Calculated properties

compound & symmetry & experiment & theory & remark & result \\
\hline
Ca3Ga4O9 & Cmm2, #35 & - & HSE06 hybrid DFT & - & theoretical least direct gap 4.43 eV; theoretical band gap with spin-orbit coupling 4.43 eV \\
BaAgSeF & P4/nmm, #129 & - & HSE06 hybrid DFT & - & theoretical least direct gap 2.34 eV \\
AlAsO3 & R-3, #148 & - & HSE06 hybrid DFT & - & theoretical least direct gap 5.69 eV \\
NaBO2 & R-3c, #167 & - & HSE06 hybrid DFT & - & theoretical least direct gap 6.04 eV \\
Zn(N3)2 & C2, #5 & - & r2SCANh & - & theoretical least direct gap 4.87 eV; density 2.51 g/cm³; energy above competing phases 441 meV/atom \\
CaTb2S4 & I-42d, #122 & - & HSE06 hybrid DFT & 4f levels left out & theoretical least direct gap 3.06 eV \\
MgSb2Se4 & C2/m & - & HSE06 hybrid DFT & - & theoretical least direct gap 1.65 eV \\
Ag2MgSiTe4 & I-42m & - & HSE06 hybrid DFT & - & theoretical least direct gap 1.39 eV \\
weberite-type La3TaO7 & Cmcm & band gap 4.6 eV (orthorhombic weberite) & HSE06 hybrid DFT & - & theoretical least direct gap 5.21 eV; density 7.16 g/cm³; energy above competing phases -44 meV/atom \\
tetragonal LiInO2 & - & - & HSE06 hybrid DFT & - & theoretical least direct gap 4.10 eV \\
SmAlH6 & R-3m, #166 & - & HSE06+D3 & 4f levels left out & theoretical least direct gap 3.78 eV \\
Ag2CdSiS4 & Pna2_1, #33 & Ag2CdSiS4 (Pmn21): band gap 2.56 eV (powder, diffuse reflectance) & HSE06 hybrid DFT & - & theoretical least direct gap 2.52 eV \\
Tl2TeI6 & P21/c & optical gap 1.47 eV (optical) & HSE06 hybrid DFT & - & theoretical least direct gap 2.16 eV \\
Pb3SnTe4 & P4/mmm, #123 & - & r2SCANh & - & theoretical least direct gap 0.85 eV; density 7.62 g/cm³; energy above competing phases 4 meV/atom \\
HfOS & P213 & - & HSE06 hybrid DFT & - & theoretical least direct gap 4.78 eV; theoretical band gap with spin-orbit coupling 3.89 eV \\
CuHg2BSe4 & I-4, #82 & - & HSE06 hybrid DFT & - & theoretical least direct gap 0.76 eV; theoretical band gap with spin-orbit coupling 0.66 eV \\